Calculations on Cd₂ZnTe₃ (space group #156) with bond-order (force field) yield a volume of 31.8 Å³ per atom. Calculations on the ScInN₂(112̄0) surface (space group #156) (thickness t = 3.6 Å) with PBEsol yield an electron affinity (EA) of 2.97 eV. With r2SCAN, we obtain for a (0001) slab of NbSi₂ (thickness t ≈ 9 Å) a near-Fermi-level density of states (DOS, window half-width ≈ 0.2 eV) of 0.720 states/eV per atom. Calculations on the CsBSe₃(001) surface (space group #14) (thickness t = 12.2 Å) with PBE+D3(BJ) yield a valence band maximum below the vacuum level of 4.38 eV. Calculations on a sheet of In2TeSe (space group Cm) (2 layers) with LDA yield a directionally averaged hole effective mass (harmonic mean) of 2.399 mₑ. Calculations on Cr_Mn (site 1 of 2) in Mn₄Al₁₁ (space group #2) (substitution level 1/8) with PBE (remark: doubtful: the moment doesn't fit the electron count, so bands are partly filled on this k-mesh) yield a net spin magnetic moment per cell of 3.114 Bohr magnetons and a highest spin moment of any atom of 1.211 Bohr magnetons. With PBE, we obtain for substitutional Zn on the B site in c-BN (1 out of 27) (remark: doubtful: the moment doesn't fit the electron count, so bands are partly filled on this k-mesh) a computed maximum bandgap in the neighbourhood of the Fermi energy of 3.861 eV and a computed ε(lowest unoccupied) − ε(highest occupied) of 0.000 eV. Experiment gives undoped BN (cubic, F-43m) a band gap of 6.2 eV (indirect). Calculations on the orthorhombic MnP(001) surface (space group #62) (thickness t = 8.8 Å) with r2SCAN (remark: doubtful: it includes the strain energy of another functional's geometry) yield a surface formation energy of 1.64 J/m2. Calculations on neutral V_Se in a sheet of Hf₃SnSe₂S₆ (36-atom supercell, referenced to the pure elements) with PBEsol yield an E_f of 1.19 eV. With HSE06, we obtain for a free-standing 2D crystal of GeSb₂STe₃ (remark: doubtful) a valence band maximum below the vacuum level of 5.09 eV. With PBE, we obtain for Ni3Fe (space group I4/mmm) an a of 3.543 angstrom, a lattice parameter c of 7.085 angstrom, a mass per unit volume of 8.663 g/cc, an avg. NN distance rNN of 2.505 angstrom and a minimum atomic pair distance r_min of 2.505 angstrom. Calculations on B_Si (site 4 of 7) in Sn₂GeSi₇ (space group #8) (B doping level: 3.57%) with PBE yield an a of 20.86 angstrom, a length of lattice vector b of 3.986 angstrom, a lattice parameter c of 5.713 angstrom, a mean dopant–neighbour distance over the 4 closest atoms of 2.186 angstrom and a relative variation of the volume per atom of -2.369 %. Calculations on the Co₂B(101) surface (space group #140) (thickness t = 8.0 Å) with PBEsol yield a vacuum work function of 4.82 eV. With SevenNet-0 (machine-learned potential), we obtain for Ta2O5 (space group Pbam) a volume of 18.6 Å³ per atom. In the lab, Ta2O5 (Pmmm) shows a volume of 12.73 Å³/atom (diffraction). Calculations on Mg6Sb3As (space group R-3m) with SCAN yield a volume of 27.3 Å³ per atom. With PBEsol, we obtain for MgSn₂Br₆ (space group #162) a directionally averaged hole effective mass (harmonic mean) of 0.504 mₑ, a VRH shear modulus G of 10.79 GPa, a polycrystalline Young's modulus (Hill) of 29.18 GPa, a C11 of 43.55 GPa, a C12 of 26.16 GPa and a C13 of 28.20 GPa.